- BaCdO2 [P4/nmm]: PET-OMat-S (machine-learned potential) volume per atom 18.7 Å3/atom [experiment: BaCdO2 (Pnma): volume = 16.86 Å³/atom (diffraction)]
- Ag₂ZnAlTe₄ (silver zinc aluminum telluride) [C2, no. 5]: PET-OMat-S (machine-learned potential) volume per atom 31.0 Å3/atom
- ZrS₃ (zirconium sulfide) [Cmcm, no. 63]: r2SCAN+D3(BJ) volume per atom 21.2 Å3/atom
- SrPdO3 [P63/mmc]: PBEsol volume per atom 13.4 Å3/atom
- KSbF6 [R-3]: BLYP+U volume per atom 17.3 Å3/atom
- Mg₃CdGeO₆ [R3m, no. 160]: PET-OMat-S (machine-learned potential) volume per atom 12.8 Å3/atom
- intermetallic Fe₄Ni₅ [I4/m, no. 87], at 15 GPa: PBEsol volume per atom 10.2 Å3/atom
- CrV3P4 [Pm], -2% biaxial strain in the (001) plane: r2SCAN volume per atom 12.6 Å3/atom
- intermetallic CuMo₈ [I4/mmm, no. 139], +0.5% uniaxial strain along [110]: MS0 volume per atom 15.2 Å3/atom
- brannerite-type ZnV₂O₆: LDA volume per atom 10.4 Å3/atom [experiment: ZnV2O6 (C2): volume = 11.07 Å³/atom (diffraction)]
- Ba3N2 [P-3m1]: r2SCAN+D3(BJ)-ATM volume per atom 29.1 Å3/atom
- intermetallic BaAu₃Ni₂ [P6/mmm, no. 191]: AM05 volume per atom 18.5 Å3/atom
- Sn₂Pb₂SSe₃ [P3m1, no. 156], at 3 GPa: PBEsol volume per atom 31.0 Å3/atom
- SrAgTeCl [P4/nmm, no. 129]: PET-OMat-S (machine-learned potential) volume per atom 27.4 Å3/atom
- Mg₄CdZnS₆ (magnesium cadmium zinc sulfide) [P2/m, no. 10]: HSE06 volume per atom 17.8 Å3/atom
- In₄AlN₃Sb₂ [Imm2, no. 44]: PBEsol volume per atom 20.5 Å3/atom
- Mn₃N (manganese nitride) [P6₃22, no. 182]: r2SCAN volume per atom 11.5 Å3/atom
- intermetallic AgZnIn₂ [R3̄m, no. 166], +2.4% biaxial strain in the (0001) plane: PET-OMAD-S (machine-learned potential) volume per atom 20.6 Å3/atom
- Pb₂TiTaO₆ (lead titanium tantalum oxide) [P4/mmm, no. 123]: r2SCAN volume per atom 12.9 Å3/atom
- Hg₅STe₄ [Imm2, no. 44], +3% biaxial strain in the (010) plane: GAM volume per atom 38.5 Å3/atom
- LiSeAsS [Cm, no. 8]: LDA volume per atom 18.9 Å3/atom
- Cd₄SnO₅ (cadmium tin oxide) [I4/mmm, no. 139]: r2SCAN volume per atom 13.8 Å3/atom
- GaB₂As₂Sb [Imm2, no. 44], -0.5% biaxial strain in the (100) plane: PET-OMat-S (machine-learned potential) volume per atom 18.1 Å3/atom
- HfTi₃C₂Se₂ [P3m1, no. 156]: r2SCAN volume per atom 14.1 Å3/atom
- intermetallic Sr₃Rh₇Cu₂ [R3̄m, no. 166]: PET-OMat-S (machine-learned potential) volume per atom 18.2 Å3/atom
- PbSi₅ (lead silicide) [Fmm2, no. 42], at 0.5 GPa: PET-OMat-S (machine-learned potential) volume per atom 24.4 Å3/atom
- NbIr4Al [F-43m]: HSE06 volume per atom 15.7 Å3/atom
- intermetallic MnFe₂Co [I4/mmm, no. 139]: HISS (remark: doubtful: it relaxed to a cell whose proportions differ from the given one's by over 8%) volume per atom 13.7 Å3/atom
- CaCuCl₆ (calcium copper chloride) [R3̄, no. 148]: SevenNet-0 (machine-learned potential) volume per atom 24.8 Å3/atom
- Mn₂IrCo₂PdAl₂ [P4mm, no. 99]: PBEsol volume per atom 12.7 Å3/atom
- MnFeCo₂Si₂ (manganese iron cobalt silicide) [Pmc2₁, no. 26]: MACE-MPA-0 (machine-learned potential) volume per atom 11.6 Å3/atom
- Sn₃Ti₃CoSeS [P6̄, no. 174]: PBEsol volume per atom 18.1 Å3/atom